* Mo2Ru3 [P3m1, trigonal]: DFT-r2SCAN ΔH_f 0.10 eV per atom
* Cu4InLi [F-43m, cubic]: r2SCAN-L density of states within about 0.2 eV of the Fermi energy 0.433 states/eV per atom
* IrSi [P21/c], -2.4% biaxial strain in the (001) plane: DFT-r2SCAN mean atomic volume 13.5 Å3/atom [measured: unstrained IrSi (Pnma): volume = 13.99 Å³/atom (diffraction)]
* ordered In0.875Ga0.125Se0.5S0.5 [P3m1, trigonal], +3% biaxial strain in the (0001) plane: rev-vdW-DF2 E_strained − E_unstrained 11.27 meV atom⁻¹, mean in-plane stress σ_∥ (positive = tensile) 2.086 GPa
* C6H22N2O6P2 [P21/c, monoclinic]: r2SCAN+D3(BJ) effective mass of electrons 1.53 mₑ
* GeSi5 [C222, orthorhombic], +3% biaxial strain in the (001) plane: DFT-HSE06 theoretical minimum direct band gap 0.803 eV, harmonic mean of the directional hole effective masses 0.201 mₑ, E_strained − E_unstrained 19.30 meV atom⁻¹, mean in-plane stress σ_∥ (positive = tensile) 4.924 GPa
* CoGe2HfNb [C2/m, monoclinic], -1% biaxial strain in the (001) plane: DFT-r2SCAN mean atomic volume 15.4 Å3/atom
* ZrNiGa [P63/mmc]: RPA@r2SCAN ΔH_f -0.60 eV per atom
* ordered YP0.8Sb0.2 [R-3m, rhombohedral]: MGGAC theoretical band gap E_g 0.00 eV
* ordered WReSe2.5Te1.5 [P3m1, trigonal]: rev-vdW-DF2 theoretical band gap E_g 0.00 eV
* TiSiC2 [P-4m2]: HISS (remark: doubtful) harmonic mean of the directional hole effective masses 1.271 mₑ
* FeNi9Cu2 [P4/mmm]: PET-OMat-S (machine-learned potential) ΔH_f -0.01 eV per atom
* CuV2Zn [Ama2, orthorhombic]: DFT-r2SCAN mean atomic volume 13.1 Å3/atom
* HfMoNb [P3m1]: DFT-PBEsol v_L (polycrystal) 4.481 km/s, S-wave velocity of the polycrystalline material 1.919 km/s, Debye temperature from elastic constants 247.5 K
* V5RhIn2 [P-4m2], +3% shear strain between [100] and [001]: r2SCAN-L theoretical band gap E_g 0.00 eV
* CoCuPtTi [Pmmm, orthorhombic], at 6 GPa: DFT-PBEsol mean atomic volume 12.4 Å3/atom
* O4UY [P4/mmm, tetragonal], +1.6% biaxial strain in the (001) plane: DFT-HSE06 (remark: doubtful) density of states within about 0.2 eV of the Fermi energy 0.118 states/eV per atom, spin polarisation near the Fermi level 100 %
* CSi3 [P3m1, trigonal]: MS-PBEl density of states within about 0.4 eV of the Fermi energy 0.144 states/eV per atom
* Ge2LaPdPt [C2, monoclinic]: DFT-PBEsol mean atomic volume 19.1 Å3/atom
* bcc La, at 2 GPa: DFT-HSE06 density of states within about 0.2 eV of the Fermi energy 2.393 states/eV per atom, mean Fermi speed 3.424 10⁵ m/s, C11 -35.20 GPa, C12 61.70 GPa, C44 -3.13 GPa [measured: La (bcc, Im-3m) at ambient pressure: C44 = 10 GPa (bcc phase, stabilised by temperature)]
* SmNi3B2 [P6/mmm]: WC net magnetic moment μ 0.97 μB per atom
* AsBeCaH [P3m1, trigonal]: DFT-HSE06 C33 105.1 GPa, C44 52.57 GPa, ν_VRH 0.179, v_L (polycrystal) 6.283 km/s, S-wave velocity of the polycrystalline material 3.930 km/s, Debye temperature from elastic constants 528.0 K
* Cs2HI [P4/mbm], -0.5% biaxial strain in the (001) plane: MS2 effective mass of electrons 0.70 mₑ
* AgZn5 [Cmmm, orthorhombic]: LDA (VWN) density of states within about 0.2 eV of the Fermi energy 0.298 states/eV per atom